At the r²SCAN+D3(BJ) level, Bi2S2Se (R3m, #160) shows a theoretical VBM–CBM gap of 0.84 eV. According to MS2, Co2Si (P-62m) has a density of states within about 0.2 eV of the Fermi energy of 0.169 states/eV per atom, a spin polarisation of the electronic states near the Fermi level of 44.56 % and a largest on-site spin moment of 1.273 μB. At the DFT-HSE06 level, Al5Ge3 (P1, #1) (remark: doubtful: it relaxed to a cell whose proportions differ from the given one's by over 8%) shows a formation enthalpy of 0.13 eV atom⁻¹. According to DFT-r2SCAN, LaGa2 (Fd-3m) has an average volume per atom of 21.6 Å³ per atom. When LaGa2 (P6/mmm) is measured, the volume is 23.72 Å³/atom (293 K, diffraction). According to DFT-PBEsol, MoZn3Ga3 (R-3m) has a formation enthalpy of -0.07 eV atom⁻¹. At the DFT-HSE06 level, Pd3PtTe4 (C2/m) shows a density of states within about 0.4 eV of the Fermi energy of 0.415 states/eV per atom, a highest phonon frequency at q = 0 for the cell used in the calculation of 173.5 cm⁻¹ and a mixing energy relative to PdTe and PtTe in the P63/mmc structure of -13.20 meV atom⁻¹. At the DFT-HSE06 level, AgNi3AuSn (R3m, #160) shows a density of states within about 0.4 eV of the Fermi energy of 0.557 states/eV per atom and a highest phonon frequency at q = 0 for the cell used in the calculation of 306.3 cm⁻¹. At the DFT-HSE06 level, MnP-type VS (biaxially strained by +1% in the (001) plane, cell otherwise fixed) shows a theoretical VBM–CBM gap of 0.00 eV. According to PET-OMAD-S (machine-learned potential), Sn7S5Se2 (R-3m) has a B_0 of 58 GPa. According to DFT-PBEsol, MnP-type NiSi (Pnma, #62) (biaxial ε_∥ = +4.5%, (001) plane) has a density of states within about 0.2 eV of the Fermi energy of 0.260 states/eV per atom, an elastic strain energy of 40.64 meV atom⁻¹ and an average in-plane stress (σ_xx + σ_yy)/2 (tensile > 0) of 11.16 GPa. According to PET-OMat-S (machine-learned potential), CuIn2 (I4/mcm, #140) (with the lattice vectors of AuIn2) (remark: doubtful: it relaxed to a cell whose proportions differ from the given one's by over 8%; without LO-TO splitting) has a maximum zone-center phonon frequency (no LO-TO splitting) of 118 cm⁻¹. At the MACE-MPA-0 (machine-learned potential) level, BaPdZn2Ga (Imm2, #44) (external pressure of 2 GPa) (remark: without LO-TO splitting) shows a maximum zone-center phonon frequency (no LO-TO splitting) of 170 cm⁻¹.